First-principles data

Within HSE06+D3, SiHF3 in Cmc21 (at 6 GPa) is found to have an atomic volume of 10.7 Å³/atom.

Zn2Au2YMg in P-3m1 was studied in r2SCAN+D3(BJ)-ATM+SOC, where its atomic volume equals 18.5 Å³/atom.

TiAgRbF6 in P312 was studied in r²SCAN, where its atomic volume equals 18.7 Å³/atom.

Within MACE-MPA-0 (machine-learned potential), WTiHfN3 in I4mm is found to have an atomic volume of 10.8 Å³/atom.

Within r²SCAN, ordered SrMg0.5Cd0.5Al4 in Immm is found to have an atomic volume of 22.5 Å³/atom.

SnZrBa2O6 in I4/m was studied in PBEsol, where its atomic volume equals 14.3 Å³/atom.

Within r²SCAN, V2BiYO8 in I-4m2 is found to have an atomic volume of 13.8 Å³/atom.

ordered Cd0.25Mg0.75O in Cmmm was studied in BEEF-vdW, where its atomic volume equals 10.8 Å³/atom.

Within r²SCAN, Cs2ZnF5 in P4/mmm is found to have an atomic volume of 21.3 Å³/atom.

Pt2Mo-type Ni2V was studied in PBEsol, where its atomic volume equals 11.0 Å³/atom. Experiment gives Ni2V (Immm) a volume of 11.57 Å³/atom (diffraction).

Within r²SCAN, ordered Mg0.5Zn0.5S0.75Te0.25 in P3m1 is found to have an atomic volume of 23.4 Å³/atom.

Within LDA, Sc2AsSe in P4/mmm is found to have an atomic volume of 19.1 Å³/atom.

Within PBEsol, SrPt2SiAl in I-4m2 is found to have an atomic volume of 19.0 Å³/atom.

GaV2C in R3m was studied in HSE06, where its atomic volume equals 11.6 Å³/atom.

Within PET-OMAD-S (machine-learned potential), ordered Cd0.5Hg0.5Te in P-4m2 is found to have an atomic volume of 34.4 Å³/atom.

KBrF2 in P6_3/mmc was studied in PET-MAD-S 1.6 (machine-learned potential), where its atomic volume equals 24.1 Å³/atom.

Within r²SCAN, ordered Si0.5Ge0.25Sn0.25 in R3m (at 4 GPa) is found to have an atomic volume of 22.9 Å³/atom.

Within vdW-DF3-opt2, Al2InNAs2 in P3m1 (-3% biaxial strain in the (0001) plane) is found to have an atomic volume of 19.6 Å³/atom.

Within PBEsol, LaScCu2 in Fm-3m is found to have an atomic volume of 20.1 Å³/atom.

Within r2SCAN50, SbCrF6 in R-3 is found to have an atomic volume of 15.4 Å³/atom.

GaAlBiSb in Cc was studied in PBEsol, where its atomic volume equals 30.3 Å³/atom.

Si3Se4 in Pbam (+1.6% uniaxial strain along [010]) was studied in vdW-DF3-opt1, where its atomic volume equals 21.1 Å³/atom.

Within MACE-MPA-0 (machine-learned potential), Cr4TaTi in F-43m is found to have an atomic volume of 13.7 Å³/atom.

ordered In0.5Ga0.5P in P3m1 was studied in PET-OMAD-S (machine-learned potential), where its atomic volume equals 22.8 Å³/atom.

Within rev-vdW-DF2, ZrW2S5Se in Cm (+1.5% biaxial strain in the (001) plane) is found to have an atomic volume of 20.6 Å³/atom.

Within MACE-MPA-0 (machine-learned potential), SnPb2SrO in P4/mmm is found to have an atomic volume of 25.9 Å³/atom.

LaLi2AgP2 in P-3m1 (+3% uniaxial strain along [0001]) was studied in PBEsol+D3(BJ), where its atomic volume equals 17.0 Å³/atom.

Within HSE06, SnInAg10 in C2/m is found to have an atomic volume of 18.5 Å³/atom.

Within HISS, Al2Ru in I4/mmm (+1.5% uniaxial strain along [001]) is found to have an atomic volume of 13.6 Å³/atom.

ordered ZnSe0.5S0.5 in P-4m2 (1 + 1 superlattice) was studied in PBEsol, where its atomic volume equals 20.7 Å³/atom.

InN in F-43m (-3% biaxial strain in the (110) plane) was studied in vdW-DF3-opt1, where its atomic volume equals 15.0 Å³/atom. When unstrained InN (P63mc) is measured, the volume is 15.39 Å³/atom (diffraction).

Within PET-OMAD-S (machine-learned potential), BaTiN2 in P4/nmm is found to have an atomic volume of 15.6 Å³/atom.